Crystal & Space group & System & Theory & Result & observed \\
\hline
trigonal Ga2NSb & P3m1 & at 10 GPa & HSEsol & computed Eg 0.00 eV & - \\
hexagonal ZrNi2Cd3 & P6/mmm & using the ZrNi2Zn3 cell parameters & LDA & D(E) averaged from about 0.2 eV below to about 0.2 eV above EF 0.670 states/eV per atom; maximum site-projected spin moment 0.000 μ_B & - \\
orthorhombic InGaAl2Sb4 & P222 & - & OFR2 & ΔHf 0.03 eV/atom & - \\
orthorhombic Ag3ZrSe4 & Amm2 & - & HSE & D(E) averaged from about 0.4 eV below to about 0.4 eV above EF 0.311 states/eV per atom & - \\
monoclinic Au5Sn & C2/m & - & r²SCAN & lattice parameter a 5.139 Å; lattice parameter b 8.809 Å; unit-cell parameter c 5.140 Å; density ρ 16.55 g/cc; average nearest-neighbor distance 2.925 Å; conventional-cell β 107.9 ° & Au5Sn (ζ', R32): density = 16300 kg/m³ \\
K4OBr2 & I4/mmm & +2% uniaxial strain along [110] & PET-MAD-S 1.6 (machine-learned potential) & atomic volume 31.7 A^3/atom & unstrained K4OBr2 (I4/mmm): volume = 31.25 Å³/atom (diffraction) \\
rhombohedral In4B3P6Sb & R3m & - & GGA-PBEsol & atomic volume 20.1 A^3/atom & - \\
monoclinic AuAg & P21/m & - & HSE & D(E) averaged from about 0.2 eV below to about 0.2 eV above EF 0.265 states/eV per atom; mean carrier speed at the Fermi energy 12.57 10⁵ m/s; Hill shear modulus 30.19 GPa; VRH Young's modulus 83.19 GPa; ν_VRH 0.378; longitudinal wave velocity of the polycrystalline aggregate 3.271 km s⁻¹ & - \\
cubic Ba2UMgS6 & Fm-3m & - & SevenNet-l3i5 (machine-learned potential) & Hill shear modulus 23.25 GPa; VRH Young's modulus 61.97 GPa; elastic stiffness c11 111.5 GPa; elastic stiffness c12 36.98 GPa; elastic stiffness c44 16.79 GPa; ν_VRH 0.333 & - \\
orthorhombic NbSi2 & Cmcm & - & PET-MAD-S 1.6 (machine-learned potential) & atomic volume 14.8 A^3/atom & NbSi2 (P6222): volume = 14.60 Å³/atom (diffraction) \\
SrCoCuZn & R3m & on the lattice of SrPdCuZn & r²SCAN & magnetic moment 0.40 Bohr magnetons per atom & - \\
monoclinic C7H4NiO2S7 & C2/c & at 1 GPa & r²SCAN+D3(BJ) & electron effective mass m* 3.78 m₀ & - \\